Simulation summary

Task: estimate the HSE06@PBE result for an ordered Mg0.5Zn0.5Se(11-20) slab (No. 160) (6.1 Å film).
Answer: valence band maximum below the vacuum level 6.5 eV

Task: estimate the WC result for BiNaSe2 (No. 141) (remark: doubtful: the k-points may have missed a band edge, or a crossing of bands).
Answer: computed bandgap 0.6 eV

Task: estimate the DFT (PBEsol) result for substitutional Pb on the In site (site 5 of 5) in ordered InAs0.6Sb0.4 (No. 160) (20% Pb).
Answer: unit cell dimension a 4.520 Å, c-axis length 54.37 Å, avg. dopant–NN distance (4 neighbors) 2.760 Å and ΔV_atom/V_atom 4.198 %

Task: estimate the PBE+D3(BJ) result for TiIrBr6 (C2) (remark: doubtful).
Answer: unit-cell parameter b 10.91 Å

Q: What does optB88-vdW give for a Zr2CN(11-20) slab (No. 166) (6.5 Å film)?
A: The density of states N(E) averaged over approximately E_F ± 0.2 eV is 0.510 states/eV per atom.

Task: estimate the DFT (PBEsol) result for a fluorite-type cobalt disilicide(111) slab (No. 225) (9.2 Å film).
Answer: work function φ 5.2 eV
In experiments on CoSi2 (Fm-3m), the work function is 4.4 eV (approximate mid-value of reported values).

Task: estimate the DFT (r2SCAN) result for a two-dimensional (2D) nanosheet of WSSe (remark: doubtful).
Answer: valence band maximum below the vacuum level 6.0 eV

Task: estimate the PET-MAD-S 1.6 (machine-learned potential) result for ordered Hf0.5Zr2.5N4 (No. 166).
Answer: atomic volume 13 Å³ per atom

Task: estimate the DFT (PBEsol) result for ZnPdTi2 (No. 123) (under -1% of biaxial strain in the (001) plane).
Answer: unit cell dimension a 3.157 Å and c-axis length 6.038 Å

Q: What does HSE06@PBE give for Ge5Si3 (P1)?
A: The computed largest eigenvalue gap in the neighborhood of the Fermi level is 0.843 eV and the computed gap between the highest occupied and lowest unoccupied levels is 0.843 eV.

Q: What does r2SCAN+rVV10 give for ordered Sn0.5Si4.5C (No. 8) (remark: doubtful: it includes the strain energy of another functional's geometry)?
A: The formation energy is 0.4 eV/atom.

Task: estimate the HSE03 result for tetragonal SrTiO3 (I4/mcm).
Answer: computed E_g^dir 3.114 eV
In experiments on it, the band gap is 3.2 eV (single crystal, 4.2 K, spectroscopic ellipsometry).